Calculated properties

Within DFT-LDA, hcp columbium (remark: without LO-TO splitting) is found to have a maximum zone-center phonon frequency (no LO-TO splitting) of 246 1/cm.
Within rigid-ion Morse (force field), wurtzite magnesium monoxide (-0.8% uniaxial strain parallel to [11̄00]) (remark: without LO-TO splitting) is found to have a maximum zone-center phonon frequency (no LO-TO splitting) of 613 1/cm. In experiments on unstrained MgO (rocksalt, Fm-3m), the highest zone-centre phonon is 396 cm⁻¹ (single crystal, 300 K, infrared spectroscopic ellipsometry).
MnB2 (P6/mmm) was studied in r2SCAN meta-GGA (remark: not the ground state; doubtful; without LO-TO splitting), where its maximum zone-center phonon frequency (no LO-TO splitting) equals 610 1/cm.
Within MACE-MPA-0 (machine-learned potential), an isolated sheet of BiSbSe₂Te (biaxially strained in plane by +1%) (remark: without LO-TO splitting) is found to have a maximum zone-center phonon frequency (no LO-TO splitting) of 192 1/cm.
alpha-quartz SiO2 (P3221) (+1% uniaxial strain along [1-100]) was studied in CHGNet 0.3.0+D3(BJ) (machine-learned potential) (remark: without LO-TO splitting), where its maximum zone-center phonon frequency (no LO-TO splitting) equals 1097 1/cm. Experiment gives unstrained SiO2 (P3221) a highest zone-centre phonon of 1157 cm⁻¹ (1.5 K, infrared reflectivity fit).
Within DFT-LDA, PbSSeZn (Pmm2, #25) (remark: without LO-TO splitting) is found to have a maximum zone-center phonon frequency (no LO-TO splitting) of 281 1/cm.
Ga₃W (I4/mmm, #139) was studied in PW91 (remark: without LO-TO splitting), where its maximum zone-center phonon frequency (no LO-TO splitting) equals 196 1/cm.
Within PET-OMat-S (machine-learned potential), MgCuSSe (Pmm2) (remark: without LO-TO splitting) is found to have a maximum zone-center phonon frequency (no LO-TO splitting) of 341 1/cm.
Within PET-OMAD-S (machine-learned potential), B₄VY (Pmmm, #47) (remark: without LO-TO splitting) is found to have a maximum zone-center phonon frequency (no LO-TO splitting) of 934 1/cm.
Within MACE-MPA-0 (machine-learned potential), LaGdO₃ (lanthanum gadolinium oxide) (P3m1, #156) (remark: without LO-TO splitting) is found to have a maximum zone-center phonon frequency (no LO-TO splitting) of 458 1/cm.
AsBiGaIn (P3m1, #156) was studied in MACE-MPA-0 (machine-learned potential) (remark: without LO-TO splitting), where its maximum zone-center phonon frequency (no LO-TO splitting) equals 209 1/cm.
Within DFT-LDA, MoNb (Pm3̄m, #221) (remark: without LO-TO splitting) is found to have a maximum zone-center phonon frequency (no LO-TO splitting) of 261 1/cm.
Within MACE-MPA-0 (machine-learned potential), HgZnSeTe (R3m) (remark: without LO-TO splitting) is found to have a maximum zone-center phonon frequency (no LO-TO splitting) of 183 1/cm.
ordered PdGe₀.₅Si₀.₅ (P4/mmm, #123) was studied in MACE-MPA-0 (machine-learned potential) (remark: doubtful: it relaxed to a cell whose proportions differ from the given one's by over 8%; without LO-TO splitting), where its maximum zone-center phonon frequency (no LO-TO splitting) equals 277 1/cm.
Within r2SCAN meta-GGA, ordered Cd₀.₅Zn₀.₅S₀.₅Se₀.₅ (Pmm2, #25) (+2.25% (100) biaxial strain, out-of-plane dimension fixed) (remark: without LO-TO splitting) is found to have a maximum zone-center phonon frequency (no LO-TO splitting) of 253 1/cm.
Within BLYP, AuLiTe (P6₃/mmc, #194) (remark: doubtful: it relaxed to a cell whose proportions differ from the given one's by over 8%; without LO-TO splitting) is found to have a maximum zone-center phonon frequency (no LO-TO splitting) of 94 1/cm.
Within rigid-ion Morse (force field), ordered Sn₀.₅Ge₀.₅O₂ (Cmmm, #65) ((010) in-plane biaxial strain of +3%) (remark: without LO-TO splitting) is found to have a maximum zone-center phonon frequency (no LO-TO splitting) of 873 1/cm.
IrSbSc (P6̄2m, #189) was studied in PET-MAD-S 1.6 (machine-learned potential) (remark: without LO-TO splitting), where its maximum zone-center phonon frequency (no LO-TO splitting) equals 248 1/cm.
Within optB86b-vdW, Cd₂LiPt (Fm3̄m, #225) (remark: without LO-TO splitting) is found to have a maximum zone-center phonon frequency (no LO-TO splitting) of 309 1/cm.
Within r2SCAN meta-GGA, Cd₃S₂Te (P3m1, #156) (remark: without LO-TO splitting) is found to have a maximum zone-center phonon frequency (no LO-TO splitting) of 289 1/cm.
Within DFT (PBEsol), rock-salt LiCl (Fm-3m) (remark: without LO-TO splitting) is found to have a maximum zone-center phonon frequency (no LO-TO splitting) of 206 1/cm. When LiCl (Fm-3m) is measured, the highest zone-centre phonon is 201 cm⁻¹ (film, far-infrared transmission).
Ge₂MoNb₂Si₄ (Cm, #8) was studied in PET-OMAD-S (machine-learned potential) (remark: without LO-TO splitting), where its maximum zone-center phonon frequency (no LO-TO splitting) equals 347 1/cm.
rocksalt cadmium(II) telluride (Fm3̄m, #225) was studied in DFT-LDA (remark: without LO-TO splitting), where its maximum zone-center phonon frequency (no LO-TO splitting) equals 95 1/cm. As measured, CdTe (F-43m) has a highest zone-centre phonon of 141 cm⁻¹ (Raman scattering).
Within DFT (PBE), cubic strontium hafnium oxide (Pm3̄m, #221) (remark: without LO-TO splitting) is found to have a maximum zone-center phonon frequency (no LO-TO splitting) of 569 1/cm.
ordered CuInS₁.₅Se₀.₅ (C2, #5) (-0.5% uniaxial strain parallel to [010]) was studied in PET-OMAD-S+D3(BJ) (machine-learned potential) (remark: without LO-TO splitting), where its maximum zone-center phonon frequency (no LO-TO splitting) equals 325 1/cm.
Within DFT-LDA, a sheet of WS2 (+1.5% biaxial strain in its plane) (remark: without LO-TO splitting) is found to have a maximum zone-center phonon frequency (no LO-TO splitting) of 436 1/cm.
Within DFT (PBE), CdLi (Pm3̄m, #221) (remark: without LO-TO splitting) is found to have a maximum zone-center phonon frequency (no LO-TO splitting) of 279 1/cm.
NbO₆Pb₂Zr (R3m, #160) was studied in SevenNet-0 (machine-learned potential) (remark: without LO-TO splitting), where its maximum zone-center phonon frequency (no LO-TO splitting) equals 671 1/cm.
ordered Ga₀.₅Al₀.₅Sb (P4̄m2, #115) ((001) in-plane biaxial strain of -2%) was studied in RPBE (remark: without LO-TO splitting), where its maximum zone-center phonon frequency (no LO-TO splitting) equals 322 1/cm.
Within PBE+D3(BJ), ordered In₀.₇₅Ga₀.₂₅Se₀.₇₅S₀.₂₅ (P3m1, #156) ((0001) in-plane biaxial strain of -0.8%) (remark: without LO-TO splitting) is found to have a maximum zone-center phonon frequency (no LO-TO splitting) of 282 1/cm.
Within DFT-LDA, WZ gallium monoarsenide (remark: without LO-TO splitting) is found to have a maximum zone-center phonon frequency (no LO-TO splitting) of 275 1/cm. When GaAs (P63mc) is measured, the highest zone-centre phonon is 267 cm⁻¹ (nanostructure, Raman scattering at room temperature).
Within DFT (PBEsol), B₆N₅P (R3, #146) ((0001) in-plane biaxial strain of -1.2%) (remark: without LO-TO splitting) is found to have a maximum zone-center phonon frequency (no LO-TO splitting) of 1116 1/cm.